Ca2YAu3 (Cmmm) was studied in PET-OMAD-S (machine-learned potential), where its average volume per atom equals 22.6 A^3/atom.
Fe4Al3 (I4/mmm) was studied in MEAM (force field), where its average volume per atom equals 12.5 A^3/atom.
Within r2SCAN meta-GGA, Mn12W2CrFe (Imm2) (remark: doubtful) is found to have an average volume per atom of 13.1 A^3/atom.
Within GGA-PBEsol, YZnPO (C2/m) is found to have an average volume per atom of 16.0 A^3/atom.
Within r2SCAN meta-GGA, Sc2Ni2Si (C2/c) is found to have an average volume per atom of 15.2 A^3/atom.
Cd3ZnSTe3 (R3m) was studied in Stillinger-Weber (force field), where its average volume per atom equals 30.1 A^3/atom.
Sc2AgGa2 (P4/mbm) was studied in r2SCAN meta-GGA, where its average volume per atom equals 18.9 A^3/atom.
Within GGA-PBEsol, ZrTiSiGeTe2 (Pmm2) is found to have an average volume per atom of 19.9 A^3/atom.
ordered Pd2NiSi2.5Ge1.5 (Cm) was studied in r2SCAN meta-GGA, where its average volume per atom equals 15.3 A^3/atom.
ordered Cd0.25Hg0.25Zn0.5Se0.875S0.125 (Pm) was studied in Stillinger-Weber (force field), where its average volume per atom equals 24.9 A^3/atom.
Within PET-OMAD-S (machine-learned potential), YAu6Al (C2/m) is found to have an average volume per atom of 17.7 A^3/atom.
Within r2SCAN meta-GGA, SrNiAs2 (Cmcm) is found to have an average volume per atom of 20.0 A^3/atom.
Within GGA-PBEsol, L21 FeCo2Ga is found to have an average volume per atom of 11.2 A^3/atom. In experiments on it, the volume is 11.80 Å³/atom (diffraction).
Hf2CuZn6 (P-3m1) was studied in r2SCAN meta-GGA, where its average volume per atom equals 15.4 A^3/atom.
BaWO3 (Pm-3m) was studied in GGA-PBEsol, where its average volume per atom equals 13.1 A^3/atom.
Within HSE06 hybrid DFT, Sc2PtRh7In6 (Pm) is found to have an average volume per atom of 16.5 A^3/atom.
ordered Ba1.5Sr0.5LaO3 (C2) was studied in r2SCAN meta-GGA, where its average volume per atom equals 18.9 A^3/atom.
Within GGA-PBEsol, Fe5Sb4 (Imm2) is found to have an average volume per atom of 15.8 A^3/atom.
Within r2SCAN meta-GGA, Mg2Cd3STe4 (R3m) is found to have an average volume per atom of 32.4 A^3/atom.
Ba2Mg6Si3 (P-62m) was studied in r2SCAN meta-GGA, where its average volume per atom equals 25.9 A^3/atom.
TaW (R3) was studied in PET-MAD-S 1.6 (machine-learned potential), where its average volume per atom equals 17.2 A^3/atom.
Within r2SCAN meta-GGA, SrAgP (P6_3/mmc) is found to have an average volume per atom of 23.3 A^3/atom. As measured, SrAgP (P63/mmc) has a volume of 23.09 Å³/atom (diffraction).
ordered Zn0.5Cd0.5S0.25Te0.75 (Cmm2) was studied in r2SCAN meta-GGA, where its average volume per atom equals 29.2 A^3/atom.
Within SevenNet-0 (machine-learned potential), potassium iododichloride (P6_3/mmc) (remark: doubtful: it relaxed to a cell whose proportions differ from the given one's by over 8%) is found to have an average volume per atom of 43.8 A^3/atom. When KICl2 (P21/c) is measured, the volume is 33.47 Å³/atom (diffraction).
double perovskite barium holmium tantalate was studied in PET-OMat-S (machine-learned potential), where its average volume per atom equals 15.4 A^3/atom.
Within GGA-PBEsol, Ca4InSnGe4 (P4/m) is found to have an average volume per atom of 23.6 A^3/atom.
Within GGA-PBEsol, Hf4VN4 (I4/m) is found to have an average volume per atom of 11.9 A^3/atom.
AgCo3IrAl3 (P4mm) was studied in SevenNet-l3i5 (machine-learned potential), where its average volume per atom equals 13.7 A^3/atom.
Within r2SCAN meta-GGA, BaAuZn2Ga (Fmm2) is found to have an average volume per atom of 22.2 A^3/atom.
Within GGA-PBEsol, ZrV2WC2 (Pmma) is found to have an average volume per atom of 12.1 A^3/atom.
Within r2SCAN meta-GGA, Sc6Zr2Ag (P-62m) is found to have an average volume per atom of 23.2 A^3/atom.
Within SevenNet-0 (machine-learned potential), PtCu2 (I41/amd) is found to have an average volume per atom of 13.1 A^3/atom.